HSE06 gives HfTa2TiO8 [P2/m] (at 5 GPa) a largest on-site spin moment of 0.905 Bohr magnetons. PBEsol gives CaAg2PbSSe3 [P1] (at 1.5 GPa) a longest Se–neighbour distance in the first coordination sphere of 3.231 Å and a relative change in volume ΔV/V0 of -3.752 %. SevenNet-l3i5 (machine-learned potential) gives Pb2Sn3O8 [C2/m] a polycrystalline shear modulus in the Voigt-Reuss-Hill approximation of 28.07 GPa, a Hill Young's modulus EH of 73.57 GPa, a Poisson's ratio νH in the Hill approximation of 0.310, a longitudinal acoustic velocity (polycrystalline average) of 3.801 km s⁻¹, a S-wave velocity of the polycrystalline material of 1.993 km s⁻¹ and a ΘD (elastic) of 262.1 K. Measurements on unstrained AgInSe2 (I-42d) find a volume of 27.00 Å³/atom (diffraction). LDA predicts that chalcopyrite AgInSe2 [I-42d] (-0.5% biaxial strain in the (110) plane) has a volume of 27.1 Å³ per atom. HSE06 predicts that MoNi4Pd2Zn [P-4m2] has a density of states within about 0.2 eV of the Fermi energy of 0.189 states/eV per atom. r2SCAN gives Cd6S2SeTe3 [C2/m] a formation enthalpy of -0.50 eV atom⁻¹. GLLB-SC predicts that Li2ZnBr2I2 [P1] (+2% uniaxial strain along [010], other dimensions held) has an effective mass of electrons of 0.51 m₀. LDA predicts that HfZrGeSe6 [P3m1] (remark: doubtful: it includes the strain energy of another functional's geometry) has a formation enthalpy of -0.70 eV atom⁻¹. LDA predicts that CmSe2 [P4/nmm] has a density of states within about 0.2 eV of the Fermi energy of 0.202 states/eV per atom, a spin polarization near the Fermi level of -5.56 % and a largest on-site spin moment of 6.585 Bohr magnetons. Experiment gives unstrained SiO2 (Fd-3m) a volume of 15.04 Å³/atom (diffraction). Tersoff (force field) predicts that SiO2 [Fd-3m] (+3% uniaxial strain along [111]) has a volume of 18.4 Å³ per atom. r²SCAN+D3(BJ) gives C5H13O3P [P21/c] (at 1 GPa) a computed band gap of 5.76 eV. vdW-DF-cx predicts that Zr2Co3NiSi4 [P-4m2] has a density of states within about 0.2 eV of the Fermi energy of 0.716 states/eV per atom, a spin polarization near the Fermi level of 2.86 % and a largest on-site spin moment of 0.109 Bohr magnetons. Experiment gives HfTiO4 (columbite-type (alpha-PbO2), disordered cations, Pbcn) a bulk modulus of 147 GPa (ceramic, 300 K, high-pressure x-ray diffraction). PBEsol predicts that HfTiO4 [Pm] has a B0 of 236 GPa. PBEsol+U gives Cu2MnSiSSe3 [Cm] a net magnetic moment μ of 0.62 μB per atom. rVV10 predicts that Li7NbO6 [R3] has a directional harmonic mean hole mass ⟨1/mh*⟩⁻¹ of 1.226 m₀. AM05 predicts that NbMn2Ga [Fm-3m] (on the lattice of MoMn2Ga) has a density of states within about 0.2 eV of the Fermi energy of 0.737 states/eV per atom, a ⟨vF⟩ of 2.346 10⁵ m/s, a spin polarization near the Fermi level of -88.43 % and a largest on-site spin moment of 1.106 Bohr magnetons. PBEsol gives Zr2CoGe2 [C2/m] (at 15 GPa) a density of states within about 0.2 eV of the Fermi energy of 0.543 states/eV per atom. HSE06 gives ZrSi2 [P6_222] a B0 of 143 GPa. PBEsol predicts that CsNaBi2Ti4O12 [Amm2] (-0.5% biaxial strain in the (001) plane) has a strain energy of 0.382 meV/atom and a half-trace of the in-plane stress tensor (compression negative) of -0.820 GPa. AM05 gives Nb2MoRu4Ag [P4/mmm] a volume of 15.0 Å³ per atom. MACE-MPA-0 (machine-learned potential) predicts that Ta2Co2Al [P4/mbm] has a volume of 14.3 Å³ per atom. MACE-MPA-0 (machine-learned potential) predicts that Mn3FePd2Ni6 [Pmm2] has a formation enthalpy of -0.08 eV atom⁻¹. PBEsol gives Sc2O3 [R-3c] a ΔE relative to Pbca of -17.59 meV/atom. TPSS predicts that MoCo2Pt [I4/mmm] has a net magnetic moment μ of 0.00 μB per atom.